Computed values

Task: estimate the EAM (force field) result for a neutral native copper interstitial in Cu in I4/mmm, no. 139 (-0.8% biaxial (001) strain, 27-atom supercell, elemental reference states).
Answer: ΔE_f 4.19 eV

Task: estimate the PET-OMat-S (machine-learned potential) result for the (100) surface of Si5C in Imm2 (3.5 Å film).
Answer: surface energy γ 1.04 J m-2

Q: What does HSE06 give for NaLaZr2O6 in Imm2, no. 44?
A: The calculated VBM–CBM gap is 5.38 eV.

Q: What does PBE+D3(BJ) give for a two-dimensional structure of ordered GaTe0.5Se0.5 in P3m1, no. 156 (thickness of 4 layers)?
A: The electron effective mass is 0.13 m_0.

Task: estimate the LDA result for a (100)-oriented surface of ZrLiSiAs in P4/nmm, no. 129 (7.3 Å slab).
Answer: DOS within ~0.2 eV of E_F 0.484 states/eV per atom

Task: estimate the PBE0 result for a substitutional tellurium impurity at the iodine site (11-fold site) in hexagonal BaI2 (doped with 16.7% tellurium).
Answer: calculated electronic gap between occupied and empty levels 1.840 eV, total magnetization of the cell 1 μ_B and maximum site-projected spin moment 0.450 μ_B

Task: estimate the PBEsol result for the (10-10) surface of C14 HfAl2 in P63/mmc (9.0 Å film).
Answer: DOS within ~0.2 eV of E_F 0.498 states/eV per atom

Task: estimate the PBEsol result for a (010)-oriented surface of AlTaO4 in Pbcn, no. 60 (16.9 Å slab).
Answer: calculated VBM–CBM gap 3.28 eV

Q: What does RPBE give for the (010) surface of ZrTiNiSi3 in Amm2 (7.4 Å film)?
A: The calculated VBM–CBM gap is 0.00 eV.

Q: What does PET-OMAD-S (machine-learned potential) give for PdAuSn8 in C222?
A: The cell volume per atom is 24.1 Å³/atom.

Task: estimate the PBE result for a (101)-oriented surface of L10 PdZn in P4/mmm, no. 123 (17.7 Å slab).
Answer: mean distance to the closest neighbouring atom 2.644 Å, film thickness (nucleus to nucleus) 15.68 Å and shortest interatomic contact 2.590 Å

Q: What does PBEsol give for Ru2RhPt in Pmm2?
A: The ΔH_f is 0.06 eV atom⁻¹.

Task: estimate the rev-vdW-DF2 result for a neutral selenium antisite on the tellurium site (site 2 of 2) in ordered Sb2S0.5Se1.5Te in P1, no. 1 (30-atom simulation cell, with respect to the elemental phases).
Answer: ΔE_f -0.18 eV

Task: estimate the PBE result for a (101)-oriented surface of ScV4N5 in P4/mmm, no. 123 (5.6 Å slab) (remark: doubtful: the cells may differ in a second way, such as a distortion that only some of them made, so their differences needn't come from the stated change).
Answer: electron work function 3.48 eV

Q: What does r2SCAN give for a substitutional bismuth impurity at the niobium site in Ba3ZrNb2O9 in P-3m1, no. 164 (doped with 16.7% bismuth)?
A: The DOS within ~0.4 eV of E_F is 0.189 states/eV per atom.

Task: estimate the PBE0@PBE result for a two-dimensional structure of ordered W0.5Mo0.5O3 in Pm, no. 6 (1 monolayer) (remark: doubtful).
Answer: ionization energy 10.33 eV

Task: estimate the PBEsol result for a (11-20)-oriented surface of Ga2NAs in P3m1, no. 156 (5.4 Å slab).
Answer: surface energy γ 0.42 J m-2

Q: What does HSE06 give for a neutral hydrogen interstitial in TiSiC2 in P63mc, no. 186 (32 atoms/cell) (remark: doubtful)?
A: The total magnetization of the cell is 0.500 μ_B and the maximum site-projected spin moment is 0.059 μ_B.

Task: estimate the r²SCAN+D3(BJ) result for Tl6Al2Ga4S3Se9 in Cm, no. 8.
Answer: excess enthalpy over a mechanical mixture of P3m1 Tl2Ga2SSe3 and P3m1 Tl2Al2SSe3 -4.212 meV per atom

Q: What does PBE give for a (001)-oriented surface of rock-salt CaO in Fm-3m, no. 225 (9.7 Å slab)?
A: The mean distance to the closest neighbouring atom is 2.368 Å, the film thickness (nucleus to nucleus) is 7.193 Å and the shortest interatomic contact is 2.366 Å.

Task: estimate the MACE-MPA-0 (machine-learned potential) result for ordered Cd0.625Zn0.375S0.5Se0.5 in Cm, no. 8.
Answer: Hill shear modulus 16.92 GPa, Hill Young's modulus E_H 45.46 GPa and Poisson's ratio from the Hill-averaged bulk and shear moduli 0.343

Q: What does HSE06@PBE give for a substitutional silicon impurity at the arsenic site in SbAsF6 in Pm, no. 6 (sublattice concentration 1/4)?
A: The calculated largest energy gap near the Fermi level is 3.165 eV, the calculated electronic gap between occupied and empty levels is 3.165 eV, the total magnetization of the cell is 1 μ_B and the maximum site-projected spin moment is 0.349 μ_B.

Q: What does PBE give for a (11-20)-oriented surface of In2NP in P3m1, no. 156 (3.9 Å slab)?
A: The calculated VBM–CBM gap is 1.51 eV.

Task: estimate the PBE result for a neutral arsenic vacancy defect in ordered AlP0.75As0.25 in P-4m2, no. 115 (+1.5% biaxial strain in the (001) plane, 32-atom supercell) (remark: doubtful).
Answer: total magnetization of the cell 0.998 μ_B

Q: What does PBE give for ordered In0.5Ga0.5P0.75As0.25 in Pmm2, no. 25?
A: The ΔH_f is -0.30 eV atom⁻¹.

In the lab, CdSb (Pbca) shows a volume of 28.46 Å³/atom (diffraction).
Task: estimate the vdW-DF-cx result for CdSb in Pbca.
Answer: cell volume per atom 29.1 Å³/atom

Q: What does PBE+D3(BJ) give for a two-dimensional structure of HfSTe in P3m1, no. 156 (1 monolayer) (remark: doubtful)?
A: The electron work function is 4.59 eV.

Task: estimate the PBE result for a two-dimensional structure of ordered PbTe0.25Se0.75 (remark: doubtful: the cell and its end members may not have kept one structure).
Answer: mixing energy relative to isostructural PbSe and PbTe sheets 16.66 meV per atom

Q: What does SevenNet-0 (machine-learned potential) give for Sc3Al2InN6 in Cm, no. 8?
A: The transverse elastic wave velocity in the polycrystal is 4.709 km/s and the Debye temperature from elastic constants is 707.6 K.

Task: estimate the PBE result for a neutral niobium vacancy defect in ordered NaTa0.5Nb0.5O3 in R-3, no. 148 (40 atoms/cell).
Answer: calculated largest energy gap near the Fermi level 1.745 eV and calculated electronic gap between occupied and empty levels 0.000 eV

Task: estimate the BLYP result for a (11-20)-oriented surface of SnP in P-3m1, no. 164 (6.2 Å slab).
Answer: electron affinity (EA) 3.92 eV

Q: What does PBEsol give for a (110)-oriented surface of ZrSnS4 in Imma, no. 74 (5.1 Å slab)?
A: The surface energy γ is 0.41 J m-2.